DFT results

Task: estimate the r²SCAN result for ZnTiPt2 (#225).
Answer: density of states within about 0.2 eV of the Fermi level 0.612 states/eV per atom and mean Fermi velocity 5.017 10⁵ m/s

Task: estimate the PBE result for Mg2Zn3S5 (R3m).
Answer: formation energy -1.04 eV/atom

Task: estimate the HSE06@PBE result for Ca2ZrSnO6 (#123).
Answer: theoretical band gap 4.14 eV

Q: What does HSE06 give for SnSiO4 (#65)?
A: The theoretical smallest direct gap is 3.780 eV.

Q: What does PBEsol give for a two-dimensional (2D) nanosheet of GeSb2S4 (-0.5% biaxial strain in its plane) (remark: doubtful)?
A: The electron affinity is 4.89 eV.

Q: What does LDA+SOC give for SbAlNP (#156) (on the lattice of GaAlNP)?
A: The density of states within about 0.2 eV of the Fermi level is 0.179 states/eV per atom.

Q: What does GW (G0W0@PBE) give for GaVS4 (#63) (+1.6% biaxial strain in the (001) plane)?
A: The theoretical band gap is 1.21 eV.

Q: What does PBEsol give for CoNiSi4 (#123) (-1.5% biaxial strain in the (001) plane)?
A: The volume is 12.5 Å³/atom.

Q: What does PET-OMat-S (machine-learned potential) give for NbMo5N6 (C2/m)?
A: The lowest optical phonon at the zone centre (negative if imaginary) is 150.3 cm⁻¹.

Task: estimate the PBEsol result for wurtzite ZnO (P63mc) (+1% uniaxial strain along [11-20]).
Answer: lattice constant a 3.235 Å, lattice constant c 5.211 Å, density 5.684 g/cm³, mean distance to the nearest neighbour 1.975 Å, shortest distance from O to its first shell of neighbours 1.975 Å and longest distance from O to its first shell of neighbours 1.982 Å
Experimentally, unstrained ZnO (P63mc) has a density of 5.61 g/cm³ (theoretical density). Experimentally, unstrained ZnO (wurtzite, P63mc) has a = 3.249, c = 5.204 Å.

Q: What does GFN1-xTB (tight binding) give for cubic spinel ZnGa2O4 (+2% uniaxial strain along [111])?
A: The energy relative to the unstrained cell is 1.780 meV/atom and the uniaxial stress, positive in tension is 2.485 GPa.

Task: estimate the r²SCAN result for Cd5Ge3H (I4/mcm).
Answer: density of states within about 0.4 eV of the Fermi level 0.308 states/eV per atom

Q: What does r²SCAN+D3(BJ) give for BaSrBi2Sb2 (#8) (on the lattice of BaCaBi2Sb2)?
A: The density of states within about 0.2 eV of the Fermi level is 0.460 states/eV per atom.

Task: estimate the PBEsol result for Pb3Zr2O7 (I4/mmm).
Answer: electron effective mass 0.40 m_e

Q: What does PBE give for Y2In3BN6 (#8)?
A: The electron effective mass is 0.16 m_e.

Q: What does PBE give for Ga3AlN4 (#6) (+2% biaxial strain in the (001) plane, other dimensions held)?
A: The theoretical smallest direct gap is 2.082 eV.
As measured, Ga3AlN4 (alloy, P63mc) has a band gap of 3.95 eV (film, 106 nm, 300 K, spectroscopic ellipsometry).